DFT results

According to r2SCAN meta-GGA, FeNb6Pd [Pm-3] has a lattice parameter along the a axis of 5.114 Å, a ρ_calc of 8.935 g/cm3, a mean nearest-neighbour (NN) spacing of 2.599 Å and a mean Pd–neighbor distance (12 nearest neighbors) of 2.869 Å. According to DFT (PBEsol), Ag substituting for Cu in MgMnCu2S4 [I-42m] (1 in 8) has a lattice parameter along the a axis of 5.350 Å, a lattice constant c of 10.46 Å, an average of the 4 shortest interatomic distances from the doping site of 2.447 Å and a relative change in mean atomic volume of 1.656 %. According to r2SCAN meta-GGA, P_{S} (next to 4 Pb and 2 Sn) in Pb7S6Se2Sn [P2/m] (sublattice concentration 1/12) has a lattice parameter along the a axis of 7.338 Å, a lattice parameter b of 4.221 Å, a lattice constant c of 14.12 Å, an average of the 6 shortest interatomic distances from the doping site of 2.911 Å and a relative change in mean atomic volume of -0.773 %. At the r2SCAN meta-GGA level, F_{O} (next to 3 Cd and 1 Cu) in CdCuO4Zn2 [P3m1] (F doping level: 6.25%) shows a lattice parameter along the a axis of 3.279 Å, a lattice constant c of 11.09 Å, an average of the 4 shortest interatomic distances from the doping site of 2.250 Å and a relative change in mean atomic volume of 0.916 %. According to r2SCAN meta-GGA, AlNiRh2 [Fm-3m] has a lattice parameter along the a axis of 5.907 Å, a ρ_calc of 9.392 g/cm3, a mean nearest-neighbour (NN) spacing of 2.558 Å and a shortest nearest-neighbor distance of 2.558 Å. At the r2SCAN meta-GGA level, As4BrKO6 [P6/mmm] shows a lattice parameter along the a axis of 5.267 Å and a lattice constant c of 9.031 Å. When it is measured, a = 5.26, c = 8.97 Å (diffraction). At the r2SCAN meta-GGA level, Hg substituting for In in NaInSe2 [R-3m] (1 in 7) shows a lattice parameter along the a axis of 4.002 Å, a lattice constant c of 20.85 Å, an average of the 6 shortest interatomic distances from the doping site of 2.835 Å and a relative change in mean atomic volume of 0.317 %. According to r2SCAN meta-GGA, Ge15Si [Fmm2] has a lattice parameter along the a axis of 8.004 Å, a lattice parameter b of 8.006 Å and a lattice constant c of 22.61 Å. At the r2SCAN meta-GGA level, Fe2GaY2 [P2/m] shows a lattice parameter along the a axis of 3.663 Å, a lattice parameter b of 4.119 Å, a lattice constant c of 6.646 Å, a ρ_calc of 6.199 g/cm3, a mean nearest-neighbour (NN) spacing of 2.528 Å and a mean Ga–neighbor distance (2 nearest neighbors) of 2.677 Å. According to r2SCAN meta-GGA, Co_{Rh} in La7Rh3 [P63mc] (sublattice concentration 1/12) has a lattice parameter along the a axis of 10.06 Å, a lattice constant c of 6.649 Å, an average of the 9 shortest interatomic distances from the doping site of 3.144 Å and a relative change in mean atomic volume of -0.671 %. At the r2SCAN meta-GGA level, Ge_{P} in Ag2BaP2Sr [P-3m1] (sublattice concentration 1/8) shows a lattice parameter along the a axis of 4.450 Å, a lattice constant c of 8.757 Å, an average of the 3 shortest interatomic distances from the doping site of 2.598 Å and a relative change in mean atomic volume of 1.320 %. At the r2SCAN meta-GGA level, In_{Ge} in BaGePdSi2 [I4mm] (sublattice concentration 1/5) shows a lattice parameter along the a axis of 4.482 Å, a lattice constant c of 10.47 Å, an average of the 5 shortest interatomic distances from the doping site of 2.866 Å and a relative change in mean atomic volume of 1.799 %.